Simulation summary

With r2SCAN, we obtain for ZnMgTe2 (Pmc2_1, orthorhombic) a cell parameter a of 4.427 Å, a unit-cell edge length b of 7.727 Å, a cell length c of 7.294 Å, a theoretical density of 4.591 g/cm3, an average nearest-neighbour interatomic distance of 2.688 Å and a smallest first-neighbour distance of magnesium of 2.777 Å.

With HSEsol, we obtain for α-tungsten diphosphide an electronic density of states near the Fermi level (within about 0.2 eV) of 0.159 states/eV per atom.

With HSE06, we obtain for B19 IrW ((001) plane strained biaxially by -0.8%) a frequency of the lowest Γ-point optical mode (negative values denote imaginary frequencies) of 86.73 1/cm.

Calculations on HfNb2C2 (R-3m) with PBEsol+DMFT yield a long-time d-shell moment in the paramagnet (maximum over sites) of 0.000 Bohr magnetons, a largest instantaneous d-shell magnetic moment of 1.668 Bohr magnetons and a quasiparticle mass enhancement of 1.058.

Calculations on Bi3AuNi (P2_1/m, monoclinic) with HISS yield a volume of 24.5 Å³/atom.

With PBEsol, we obtain for Ni2In (Fd-3m) a ν (Hill average) of 0.392, a polycrystalline longitudinal elastic wave velocity vl of 4.664 km/s, a transverse elastic wave velocity in the polycrystal of 1.967 km/s and a Debye temperature ΘD from the average sound velocity of 278.5 K.

With TASK, we obtain for MnCu2SiSe4 (I-42m, tetragonal) a harmonic mean of the directional hole effective masses of 0.462 m0 and a largest on-site spin moment of 4.461 Bohr magnetons.

With r2SCAN, we obtain for PbCaAg2Br6 (R3, rhombohedral) a theoretical density of 5.064 g/cm3, an average nearest-neighbour interatomic distance of 2.859 Å, a cell parameter a of 7.306 Å, a cell length c of 20.05 Å and a mean bond length at the Ag site for 6-fold coordination of 2.901 Å.

As measured, Ni4Mn (alloy, Fm-3m) has a Young's modulus of 191 GPa (nanoindentation). Calculations on Ni4Mn (I4/m, tetragonal) with r2SCAN yield an electronic density of states near the Fermi level (within about 0.4 eV) of 0.821 states/eV per atom, a spin polarisation near the Fermi level of -60.66 %, a G_Hill of 90.37 GPa, a Hill-averaged Young's modulus of 233.6 GPa, a C11 of 287.4 GPa and a C12 of 119.5 GPa.

With LDA, we obtain for KRb4H5 (R-3m, rhombohedral) a G_Hill of 10.99 GPa, a Hill-averaged Young's modulus of 26.82 GPa, a C11 of 28.68 GPa, a C12 of 7.67 GPa and a C13 of 10.62 GPa.

With rVV10, we obtain for HgGeS (P3m1, trigonal) ((0001) plane strained biaxially by -2.4%) (remark: without LO-TO splitting) a highest Γ-point phonon frequency of 358 1/cm.

With vdW-DF3-opt2, we obtain for K2NiF4-type MgRb2F4 (remark: without LO-TO splitting) a highest Γ-point phonon frequency of 420 1/cm.

With r2SCAN, we obtain for Cd3PbSe3Te (Pmm2, orthorhombic) ((010) plane strained biaxially by +3%) a cell parameter a of 4.613 Å, a unit-cell edge length b of 8.837 Å, a cell length c of 6.634 Å, a theoretical density of 5.582 g/cm3, an average nearest-neighbour interatomic distance of 2.730 Å and a smallest first-neighbour distance of selenium of 2.670 Å.

Calculations on Zr2SiGeO8 (I-4m2, tetragonal) ((110) plane strained biaxially by -1%) with HSE06 yield a computed band gap of 6.47 eV.

Calculations on NiAgLa2Sb2 (P-6m2, hexagonal) with r2SCAN yield a theoretical density of 7.428 g/cm3, an average nearest-neighbour interatomic distance of 2.850 Å, a cell parameter a of 4.536 Å, a cell length c of 8.630 Å and a mean distance between the silver site and the 3 closest atoms of 2.619 Å.

With PBEsol, we obtain for Pd2Mo (I4/mmm, tetragonal) a ρ0λ within the basal plane of 23.14 10⁻¹⁶ Ω m² and a c-axis resistivity–mean free path product of 14.64 10⁻¹⁶ Ω m².

Calculations on Ga2Pt3Mn (P-3m1, trigonal) with SevenNet-0 (machine-learned potential) (remark: not the ground state) yield a C11 of 193.7 GPa, a C12 of 202.3 GPa, a C13 of 140.9 GPa, a C33 of 179.5 GPa and a C44 of 0.05 GPa.

Calculations on ZnBa2SeO6 (Fm-3m, cubic) with PET-OMat-S (machine-learned potential) yield a bulk elastic modulus of 119 GPa.

With r2SCAN, we obtain for ThSrF6 (Fm-3m, cubic) a computed band gap of 7.58 eV.

Calculations on YRh2GeAs (I4mm) with PBEsol yield a C33 of 237.7 GPa, a C44 of 60.73 GPa, a ν (Hill average) of 0.314, a polycrystalline longitudinal elastic wave velocity vl of 5.203 km/s, a transverse elastic wave velocity in the polycrystal of 2.712 km/s and a Debye temperature ΘD from the average sound velocity of 351.3 K.

With PET-MAD-S 1.6 (machine-learned potential), we obtain for Mg2HgO3 (P42/mmc) a volume of 16.9 Å³/atom.

Calculations on NiPtIr2 (I-4m2, tetragonal) with PBEsol+DMFT yield a computed band gap of 0.00 eV.

Calculations on Zn3Mg2O5 (I4/mmm, tetragonal) ((001) plane strained biaxially by +2%) with rigid-ion Morse (force field) yield a volume of 9.5 Å³/atom.

Calculations on GaZr6Si (Pm-3, cubic) with PBEsol yield a ν (Hill average) of 0.312, a polycrystalline longitudinal elastic wave velocity vl of 5.142 km/s, a transverse elastic wave velocity in the polycrystal of 2.688 km/s and a Debye temperature ΘD from the average sound velocity of 331.2 K.